Simulation summary

Within HLE17, Sr2SeBr2 (R-3m) is found to have a m_h* (harmonic average over directions) of 1.343 mₑ.

trigonal WNbTa2C2 (P3m1) was studied in HISS, where its electronic DOS in a window of about ±0.4 eV centered on the Fermi energy equals 0.267 states/eV per atom.

Within HSE06, an arsenic-on-silicon substitution in SrSi2-type BaSi2 (1 in 16) (remark: doubtful: it includes the strain energy of another functional's geometry) is found to have an energy of substitution of -0.31 eV.

the cubic ZnAuLaCa(110) surface (F-43m) (10.3 Å film) was studied in HSE06 (remark: doubtful: it includes the strain energy of another functional's geometry), where its surface energy σ equals 0.77 J m⁻².

Within r2SCAN, TiCoAl (P63/mmc) is found to have an a-axis length of 4.172 Å and a cell parameter along the c axis of 10.71 Å.

Within SevenNet-l3i5 (machine-learned potential), a neutral oxygen vacancy (next to 2 Ga and 2 Mg) in rhombohedral ordered MgGa1.5Al0.5O4 (R3m) (28-atom cell, from the pure elements) is found to have a formation energy E_f of 5.47 eV.

Within HSE06, the tetragonal ordered PbSe0.4Te0.6(100) surface (I4/mmm) (8.9 Å film) is found to have an electron affinity of 3.69 eV.

Within PBEsol, a neutral Ti vacancy (site 1 of 2) in ZrTi2GeO8 (Cmm2) (48-atom cell) is found to have a net magnetic moment of the simulation cell (spin only) of 2.004 μ_B and a maximum site-projected spin moment of 0.444 μ_B.

Within BEEF-vdW, a neutral oxygen self-interstitial in monoclinic Al2Ca6O (C2/m) (36-atom cell, from the pure elements) (remark: doubtful: it includes the strain energy of another functional's geometry) is found to have a formation energy E_f of -6.43 eV.

The (100) surface of TlHBr2 (I4/mcm) (14.7 Å film) was studied in SevenNet-0 (machine-learned potential) (remark: doubtful: the reference from which the result counts may be unsound), where its surface energy σ equals -0.04 J m⁻².

Within PET-OMAD-S (machine-learned potential), the (010) surface of InGaNAs (Cm) (7.4 Å film) is found to have a surface energy σ of 0.33 J m⁻².

A selenium-on-oxygen substitution (6-fold site) in tetragonal Na6S2O9 (I4/mmm) (1 in 18) was studied in mTASK, where its strong-absorption edge at α = 10 × 10⁴ cm⁻¹ equals 8.528 eV, its reflectance at 589 nm equals 3.099 %, its optical constant n at 589 nm equals 1.427, its extinction coefficient at 589 nm equals 0.000, its optical constant n at 193 nm equals 1.542 and its extinction coefficient at 193 nm equals 0.003.

Within rVV10, a neutral tungsten vacancy (next to 6 Se) in trigonal VW3S4Se4 (P3m1) (36-atom cell) is found to have an electronic DOS in a window of about ±0.4 eV centered on the Fermi energy of 0.378 states/eV per atom, a spin polarization ratio near the Fermi energy of -11.64 %, a net magnetic moment of the simulation cell (spin only) of 2.671 μ_B and a maximum site-projected spin moment of 0.801 μ_B.

A neutral nickel vacancy (site 1 of 3) in tetragonal CuNi4Y2As3 (P-4m2) (30-atom cell) was studied in HISS, where its electronic DOS in a window of about ±0.4 eV centered on the Fermi energy equals 0.300 states/eV per atom.

Within r2SCAN, MnAlSi (P4/nmm) (remark: doubtful) is found to have a G_Hill of 82.21 GPa, a Hill-averaged Young's modulus of 204.9 GPa, an elastic constant C11 of 212.5 GPa, an elastic constant C12 of 107.8 GPa, an elastic constant C13 of 68.13 GPa and an elastic constant C33 of 299.9 GPa.

Within PBEsol, Mn substituting for Co in LaCoPdSb2 (Cmme) (1 in 6) is found to have an electronic DOS in a window of about ±0.4 eV centered on the Fermi energy of 0.566 states/eV per atom, a spin polarization ratio near the Fermi energy of -10.10 %, a net magnetic moment of the simulation cell (spin only) of 2.2 μ_B and a maximum site-projected spin moment of 2.396 μ_B.

Within SCAN+rVV10, the monoclinic SnSi2Ge3(110) surface (C2/m) (7.9 Å film, hydrogen-capped) is found to have an ionization energy of 4.68 eV.

Within PBEsol, Bi (P63/mmc) is found to have an electronic DOS in a window of about ±0.4 eV centered on the Fermi energy of 0.333 states/eV per atom.

Within PET-MAD-S 1.6 (machine-learned potential), a neutral germanium vacancy in triclinic ordered Y3GeSe1.5S0.5 (P-1) (36-atom cell, from the pure elements) is found to have a formation energy E_f of 2.73 eV.

Within M06-SX, beta-NaFeO2-type MgSiN2 is found to have a computed widest gap in the density of states around E_F of 5.950 eV and a computed electronic gap between occupied and empty levels of 5.950 eV. As measured, it has a band gap of 5.6 eV (wurtzite-type superstructure, orthorhombic, powder, X-ray absorption and emission spectroscopy).

Within r2SCAN, a gallium-on-zinc substitution in tetragonal SnIn2ZnAs4 (I-42m) (1 in 4) is found to have an a-axis length of 6.018 Å, a cell parameter along the c axis of 11.99 Å, a mean dopant-site bond length (CN = 4) of 2.486 Å and a lattice volume change on a per-atom basis of 1.007 %.

Within r²SCAN-L, RuPt2CuAl8 (P422) is found to have an electronic DOS in a window of about ±0.4 eV centered on the Fermi energy of 0.435 states/eV per atom.

Within r2SCAN, hexagonal Cd6Ba5 (P-6m2) is found to have an atomic volume of 36.3 Å³ per atom.

Within optB88-vdW, tetragonal AuPtCa2 (P4/mmm) (remark: doubtful: it includes the strain energy of another functional's geometry) is found to have a formation energy of -0.96 eV atom⁻¹.